Crystal, Symmetry, System, Functional, Mean atomic volume [Å^3/atom], observed
tetragonal GaAlNSb, P-4m2, -, DFT-r2SCAN, 18.5, -
rhombohedral Cd3ZnSTe3, R3m, -, r2SCAN+D3(BJ), 30.4, -
tetragonal Hf3Te2, I4/mmm, -, HSE06+D3(BJ), 22.8, -
orthorhombic BaCaSe6, Amm2, -, r2SCAN+rVV10, 30.2, -
tetragonal Zr5Ga, P4/mmm, -, MACE-MPA-0 (machine-learned potential), 21.9, -
triclinic BaAg2GeSSe3, P1, under uniaxial strain of +2% in the [100] direction, DFT-HSE06, 26.8, -
monoclinic TiRhAu, C2/c, -, DFT-r2SCAN, 15.6, -
hexagonal AgGa, P-6m2, -, DFT-r2SCAN, 17.0, AgGa (Pm-3m): volume 15.94 Å³/atom (diffraction)
orthorhombic Zr2Se, Cmcm, -, HSEsol, 21.1, Zr2Se (Pnnm): volume 19.91 Å³/atom (diffraction)
cubic CrIr3, Pm-3m, (110) in-plane biaxial strain of +1.5%, DFT (LDA), 13.6, -
tetragonal Pd5GeP, P4/mmm, -, HSEsol, 14.4, -
trigonal TiMoSeTe3, P3m1, -, r2SCAN+rVV10, 25.3, -
hcp cadmium, -, -, DFT-PBEsol, 21.4, volume 21.59 Å³/atom (diffraction)
orthorhombic FrPdO2, Cmcm, -, HISS, 25.0, -
tetragonal Li2LaAlO4, I-42m, -, DFT (LDA), 10.9, -
FrCuO2, Cmcm, -, PBEsol+U, 22.3, -
monoclinic BaSrPtI, P2_1/m, -, DFT-HSE06, 35.8, -
cubic Rb4ClBr3, Pm-3m, under uniaxial strain of +2.4% in the [110] direction, DFT-HSE06, 41.5, -
Ti8CN, Fm-3m, -, OFR2, 14.6, -
FrCs4HBr4, I4/m, +3% uniaxial strain along [100], PET-MAD-S 1.6 (machine-learned potential), 47.6, -
CaSn2Pb2S5, Imm2, -, DFT-r2SCAN, 25.3, -
monoclinic Ag2CdSnSe2S2, Pm, -, PET-OMAD-S (machine-learned potential), 25.6, -
hexagonal WTiS2Se2, P-6m2, -, HSE06+D3(BJ), 18.5, -
9R-zinc sulfide, R3m, -, PET-MAD-S 1.6 (machine-learned potential), 19.6, "ZnS (16-layer polytype, P63mc): volume 19.78 Å³/atom (diffraction)"
cubic MgZrIrIn, F-43m, -, CAM-B3LYP, 17.7, -
cubic Cs2KMoCl6, Fm-3m, -, AM05, 32.2, -
orthorhombic LaMoN3, Pmc2_1, -, DFT-r2SCAN, 13.4, -
CoNiIn2, P4/mmm, -, DFT-PBEsol, 14.8, -
tetragonal LiRbS, P4_2/mmc, -, DFT-r2SCAN, 30.4, LiRbS (P4/nmm): volume 23.67 Å³/atom (diffraction)
orthorhombic InGa3NP2As, Pmm2, -, DFT-PBEsol, 19.4, -
rhombohedral Be3CdZn3Se7, R3m, -, DFT-PBEsol, 20.7, -
chalcopyrite copper indium diselenide, I-42d, -, MS0, 24.5, volume 24.24 Å³/atom (diffraction)